optB86b-vdW predicts that Mg$_{2}$Cd$_{2}$ZnTe$_{5}$ in Imm2 (remark: doubtful: it includes the strain energy of another functional's geometry) has a ΔE$_{f}$ of -0.6 eV atom⁻¹.
r2SCAN+D3(BJ) gives HfSnSe$_{4}$ in P2/m (using the HfTiSe$_{4}$ cell parameters) a softest optical mode frequency at q = 0 (negative if unstable) of 44.98 cm-1.
rev-vdW-DF2 gives KRbPdH2 in Cmcm (remark: doubtful: it includes the strain energy of another functional's geometry) a ΔE$_{f}$ of -0.3 eV atom⁻¹.
MACE-MPA-0 (machine-learned potential) gives LaGd2In in P4/mmm (remark: not the ground state; without LO-TO splitting) an ω$_{max}$(Γ) of 106 cm-1.
r2SCAN+rVV10 gives CoBr$_{3}$ in C2/m (using the RhBr$_{3}$ cell parameters) a softest optical mode frequency at q = 0 (negative if unstable) of 79.00 cm-1.
r2SCAN+rVV10 predicts that 2H-VTe2 in P63/mmc (on the lattice of MoTe2) has a softest optical mode frequency at q = 0 (negative if unstable) of 20.57 cm-1.
evGW0@r2SCAN gives half-Heusler ZrNiGe in F$\bar{4}$3m a computed band gap of 1.3 eV.
In experiments on CdO (Fm-3m), the highest zone-centre phonon is 262 cm⁻¹ (rocksalt, infrared measurements). PET-OMAD-S (machine-learned potential) gives CdO in Fm$\bar{3}$m (remark: without LO-TO splitting) an ω$_{max}$(Γ) of 263 cm-1.